First-principles data

- Au$_2$(O$_2$)F$_6$ in P$\bar{3}$1m: r2SCAN+rVV10 cell volume per atom 20.8 Å^3/atom
- Co6AgAl in R-3m: r2SCAN cell volume per atom 12.1 Å^3/atom
- SnSbTe in P-3m1: r2SCAN+rVV10 cell volume per atom 32.4 Å^3/atom
- Sn$_3$O$_2$ in R$\bar{3}$m: r2SCAN+rVV10 cell volume per atom 20.1 Å^3/atom
- AlZrMoS$_5$ in Cm: r2SCAN cell volume per atom 20.3 Å^3/atom
- Sc$_2$GaTiO$_6$ in Pna2$_1$: r2SCAN+U cell volume per atom 11.6 Å^3/atom
- SbS2F6 in P-1: r2SCAN+rVV10 cell volume per atom 15.0 Å^3/atom
- BaAl2ZrO6 in C2/c: r2SCAN cell volume per atom 14.1 Å^3/atom
- PtAlNbO$_6$ in Pnc2: r2SCAN cell volume per atom 10.3 Å^3/atom
- TaCo$_3$B$_2$ in R$\bar{3}$m: r2SCAN cell volume per atom 9.5 Å^3/atom
- WOI$_2$ in C2/m: r2SCAN+rVV10 cell volume per atom 25.4 Å^3/atom
- Hg2GeBi4 in P3m1: r2SCAN+rVV10 cell volume per atom 31.2 Å^3/atom
- BiSeO$_2$ in Cm: r2SCAN+rVV10 cell volume per atom 17.1 Å^3/atom
- SrCaAgF5 in P4/mmm: r2SCAN cell volume per atom 18.9 Å^3/atom
- Sb$_3$S$_4$ in Pnma: r2SCAN+rVV10 cell volume per atom 25.7 Å^3/atom
- Ba$_4$CuO$_4$ in Cmc2$_1$: r2SCAN cell volume per atom 20.4 Å^3/atom
- Nb$_4$P$_3$N in P6$_3$/mmc: r2SCAN+rVV10 cell volume per atom 14.5 Å^3/atom
- Cs$_5$Li$_3$Al$_6$TiF$_{30}$ in Cm: r2SCAN cell volume per atom 15.4 Å^3/atom
- SrAgNbO$_4$ in Cmme: r2SCAN cell volume per atom 15.0 Å^3/atom
- CsLiFeCrV$_2$O$_9$ in P2$_1$/m: r2SCAN cell volume per atom 14.7 Å^3/atom
- NaCr$_2$Tc$_4$O$_5$F$_{13}$ in C2: r2SCAN+U cell volume per atom 13.0 Å^3/atom
- Hf$_2$TeO$_6$ in C2/c: r2SCAN+rVV10 cell volume per atom 12.0 Å^3/atom
- ZrWSe$_4$ in Pmmn: r2SCAN+rVV10 cell volume per atom 22.8 Å^3/atom
- AgNiFeSnO$_5$ in Pca2$_1$: r2SCAN+U cell volume per atom 12.2 Å^3/atom
- Ti11CrAl6N6 in P31m: r2SCAN cell volume per atom 12.9 Å^3/atom
- AlRe4O12 in P21/c: r2SCAN cell volume per atom 10.8 Å^3/atom
- Ta3N4 in Amm2: r2SCAN cell volume per atom 10.4 Å^3/atom
- Cu$_2$Ga in R$\bar{3}$m, no spin: r2SCAN cell volume per atom 13.2 Å^3/atom
- Ti$_3$Fe$_5$Co$_4$Si$_4$ in Fm$\bar{3}$m: r2SCAN cell volume per atom 11.4 Å^3/atom
- rhombohedral LaCuO$_3$: r2SCAN cell volume per atom 11.5 Å^3/atom; vs experimental value: volume 11.54 Å³/atom (diffraction)
- Mg$_2$CoSe$_3$ in P4/nmm: r2SCAN+rVV10 cell volume per atom 19.8 Å^3/atom
- Ir3Pt2P2 in Cmcm: r2SCAN+rVV10 cell volume per atom 14.7 Å^3/atom